DFT results

Formula & Space group & Case & Theory & Remark & Workfunction [eV] & expt. \\
\hline
rock-salt TiN & Fm-3m & (001) surface, 12.6 Å film & DFT-PBE & - & 2.84 & TiN (Fm-3m): work function 4.7 eV \\
TiS2 & P-3m1 & sheet, 3 layers & rVV10 & - & 5.93 & - \\
AuCuSn2 & P-3m1 & (10-10) surface, 11.0 Å film & r2SCAN+rVV10+SOC & - & 4.55 & - \\
Ru₃Fe & - & (0001) slab, about 8 Å thick, with Pd for the outermost Fe & DFT-PBEsol & - & 5.26 & - \\
ZrHfCN (112̄0) surface & R3m & 4.9 Å film & DFT-PBE & - & 3.34 & - \\
RuO2 & P42/mnm & (001) surface, 10.8 Å film & DFT-PBE & - & 4.38 & RuO2 (P42/mnm): work function 4.9 eV \\
FeB₄ (0 1 0) surface & Pnnm & 5.3 Å film & DFT-PBEsol & - & 5.90 & - \\
BeNi & Pm-3m & (110) surface, 3.7 Å film & DFT-r2SCAN & - & 5.02 & - \\
PdPtSi₂ (0 1 0) surface & P2₁/m & 3.6 Å film & DFT-PBE & - & 4.93 & - \\
L11 CuNi (101̄0) surface & R3̄m & 5.7 Å film & AM05 & doubtful & 4.66 & - \\
ordered Ta₀.₅Nb₀.₅P (1 0 0) surface & Imm2 & 5.0 Å film & DFT-PBE & - & 4.21 & - \\
NbPSe (1 0 0) surface & Immm & 3.4 Å film & DFT-PBE & - & 4.39 & - \\
PtTe₂ (101̄0) surface & P3̄m1 & 14.0 Å film & DFT-PBE & - & 4.87 & PtTe2 (1T, P-3m1): work function 4.65 eV (single crystal, (001) face, ultraviolet photoelectron spectroscopy) \\
AlTi (112̄0) surface & P6̄m2 & 5.8 Å film & DFT-PBE & - & 3.44 & - \\
VWS₄ & - & ultrathin sheet & DFT-PBEsol & - & 5.91 & - \\
Ir2GeSi & P21 & (100) surface, 14.5 Å film & DFT-PBE & - & 4.60 & - \\
PbBa (0 1 0) surface & Cmcm & 12.9 Å film & DFT-PBE & - & 2.07 & - \\
PbSiCTe & - & neutral Te_Pb center in a sheet, 36-atom cell & SCAN & doubtful & 3.38 & - \\
MnP-type CoP (1 0 0) surface & - & 5.0 Å film & DFT-PBEsol & - & 5.24 & - \\
LaLuTe₆ & - & neutral Vac_Te center (next to 2 Lu and 4 Te) in a sheet, 32-atom cell & DFT-PBE & doubtful & 5.00 & - \\
WCrB₂ (0 1 0) surface & Amm2 & 7.6 Å film & DFT-PBE & doubtful & 4.64 & - \\
Ti₂CO (112̄0) surface & R3̄m & 7.5 Å film & DFT-PBEsol & - & 3.26 & - \\
SnIn (0 1 0) surface & C2/m & 5.1 Å film & DFT-PBE & - & 4.04 & - \\
rocksalt NiO (0 0 1) surface & - & 12.6 Å film & DFT-PBE & not the ground state & 4.30 & NiO (NaCl type, Fm-3m): work function 5.55 eV \\
SnAu & - & (101̄0) slab, about 12 Å thick, with Pd for the outermost Sn & DFT-PBE & - & 4.62 & - \\
rammelsbergite (NiAs₂) & - & (1 0 0) surface, 9.3 Å film & DFT-PBEsol & - & 4.78 & - \\
ordered Sb₂Se₀.₅Te₂.₅ & - & neutral Vac_Sb center (next to 1 Se and 5 Te) in a sheet, 20-atom cell & PBEsol+D3(BJ) & doubtful & 5.11 & - \\
cubic NbC (0 0 1) surface & - & 9.0 Å film & DFT-PBE & - & 3.59 & NbC (Fm-3m): work function 4.02 eV (298 K) \\
Zn₃SiSe & P3m1 & ultrathin sheet, 1 layer & DFT (LDA) & doubtful & 4.73 & - \\
NiFe & C2 & (100) surface, 6.0 Å film & DFT-r2SCAN & - & 5.02 & - \\
CV₂ & - & (101̄0) slab, about 10 Å thick, with Ta for the outermost V & DFT-PBE & - & 3.72 & - \\
hcp Cu (101̄1) surface & - & 7.9 Å film & SCAN & - & 4.71 & Cu (Fm-3m): work function 4.48 eV (approximate, photoelectric threshold) \\